Simulation summary

L12 FePt3
functional: DFT-PBE
remark: not the ground state
elastic modulus C12: 186.6 GPa
elastic modulus C44: 99.47 GPa
largest local magnetic moment (spin contribution): 3.259 μB
experiment: ordered moment 3.3 μB (Cu3Au type, for Fe, 0 K, saturation moment)

CsCl-type FeV
functional: DFT-PBEsol
elastic modulus C12: 203.7 GPa
elastic modulus C44: 73.86 GPa
largest local magnetic moment (spin contribution): 0.925 μB
experiment: ordered moment 0.91 μB (for Fe, ordered alloy, average Fe moment)

CoHfSi [F-43m]
functional: DFT-PBEsol
elastic modulus C12: 116.5 GPa
elastic modulus C44: 38.34 GPa
largest local magnetic moment (spin contribution): 0.422 μB
isotropically averaged Drude plasma energy: 3.058 eV
product of resistivity and electron mean free path, averaged over directions: 11.14 10⁻¹⁶ Ω m²
ν_VRH: 0.363

Ni [Fm-3m]
functional: DFT-PBEsol
elastic modulus C12: 185.7 GPa
elastic modulus C44: 153.0 GPa
largest local magnetic moment (spin contribution): 0.708 μB
experiment: C12 155 GPa (single crystal, mean of published measurements), C44 131.7 GPa (0 K), ordered moment 0.62 μB (for Ni, neutron scattering)

Al2NiCo [Fm-3m]
functional: DFT-r2SCAN
elastic modulus C12: 120.9 GPa
elastic modulus C44: 145.0 GPa
largest local magnetic moment (spin contribution): 1.066 μB
ν_VRH: 0.231
aggregate compressional wave velocity VP: 7.302 km/s
polycrystalline transverse sound velocity: 4.316 km/s

rocksalt manganese telluride, in the unit cell of CrTe
functional: DFT-PBE
elastic modulus C12: 14.34 GPa
elastic modulus C44: 22.27 GPa
largest local magnetic moment (spin contribution): 4.066 μB
ν_VRH: 0.226
aggregate compressional wave velocity VP: 3.585 km/s
polycrystalline transverse sound velocity: 2.133 km/s
experiment: unstrained MnTe (NiAs type, P63/mmc): ordered moment 5 μB (for Mn); unstrained MnTe (hexagonal, P63/mmc): longitudinal speed of sound 3.42 km/s (82 K, in 40 kOe magnetic field), transverse speed of sound 1.73 km/s (321 K, in 40 kOe magnetic field)

AlCuCo [P3m1]
functional: DFT-PBEsol
elastic modulus C12: 114.2 GPa
elastic modulus C13: 83.68 GPa
elastic modulus C33: 284.8 GPa
elastic modulus C44: 57.56 GPa
largest local magnetic moment (spin contribution): 0.995 μB
isotropically averaged Drude plasma energy: 4.911 eV

rock-salt CrN [Fm-3m]
functional: DFT-PBE
remark: not the ground state
elastic modulus C12: 119.4 GPa
elastic modulus C44: 89.52 GPa
largest local magnetic moment (spin contribution): 2.411 μB
ν_VRH: 0.284
aggregate compressional wave velocity VP: 7.490 km/s
polycrystalline transverse sound velocity: 4.114 km/s
experiment: ordered moment 2.4 μB (for Cr, in the orthorhombic phase below the Néel point, by neutron diffraction); CrN (Fm-3m): Poisson's ratio 0.22 (film)

CdFeCo2 [Fm-3m]
functional: DFT-PBE
elastic modulus C12: 137.5 GPa
elastic modulus C44: 79.60 GPa
largest local magnetic moment (spin contribution): 2.761 μB
ν_VRH: 0.368

CaCNi3 [Pm-3m]
functional: DFT-PBE
elastic modulus C12: 104.5 GPa
elastic modulus C44: 14.94 GPa
ν_VRH: 0.411
aggregate compressional wave velocity VP: 5.448 km/s
polycrystalline transverse sound velocity: 2.115 km/s
θD from the mean sound velocity: 308.6 K

B2 FeCo [Pm-3m]
functional: DFT-PBE
elastic modulus C12: 155.6 GPa
elastic modulus C44: 130.0 GPa
largest local magnetic moment (spin contribution): 2.781 μB
ν_VRH: 0.294
aggregate compressional wave velocity VP: 6.140 km/s
polycrystalline transverse sound velocity: 3.314 km/s
experiment: ordered moment 2.9 μB (for Fe, ordered alloy, neutron diffraction and magnetometer)

L10 iron platinum
functional: DFT-PBE
elastic modulus C12: 78.02 GPa
elastic modulus C13: 153.4 GPa
elastic modulus C33: 303.8 GPa
elastic modulus C44: 110.8 GPa
largest local magnetic moment (spin contribution): 2.944 μB
experiment: ordered moment 2.8 μB (for Fe, by neutron diffraction, on a bulk sample)

CoNb [Pm-3m]
functional: DFT-PBEsol
elastic modulus C12: 182.4 GPa
elastic modulus C44: 65.82 GPa
largest local magnetic moment (spin contribution): 1.364 μB
ν_VRH: 0.385
aggregate compressional wave velocity VP: 5.535 km/s
polycrystalline transverse sound velocity: 2.396 km/s

bcc iron [Im-3m], 2 GPa
functional: DFT-r2SCAN
elastic modulus C12: 166.8 GPa
elastic modulus C44: 99.23 GPa
largest local magnetic moment (spin contribution): 2.660 μB
ν_VRH: 0.345
aggregate compressional wave velocity VP: 5.888 km/s
polycrystalline transverse sound velocity: 2.862 km/s
experiment: Fe (Im-3m) at ambient pressure: Poisson's ratio 0.293 (293 K), longitudinal speed of sound 5940 m/s (298 K), transverse speed of sound 3.24 km/s (polycrystal, 295 K); Fe (bcc, Im-3m) at ambient pressure: ordered moment 2.22 μB (for Fe, polarised neutron diffraction); Fe (α (ferrite), Im-3m) at ambient pressure: C44 116 GPa (single crystal); Fe (α, Im-3m) at ambient pressure: C12 141 GPa (single crystal)

Ni3Nb [Pm-3m]
functional: DFT-PBE
elastic modulus C12: 175.1 GPa
elastic modulus C44: 29.24 GPa
largest local magnetic moment (spin contribution): 0.249 μB
ν_VRH: 0.423
aggregate compressional wave velocity VP: 5.231 km/s
polycrystalline transverse sound velocity: 1.914 km/s

Ni3Ru [R-3m]
functional: DFT-PBE
elastic modulus C12: 156.0 GPa
elastic modulus C13: 122.4 GPa
elastic modulus C33: 383.4 GPa
elastic modulus C44: 94.20 GPa
largest local magnetic moment (spin contribution): 0.563 μB
ν_VRH: 0.293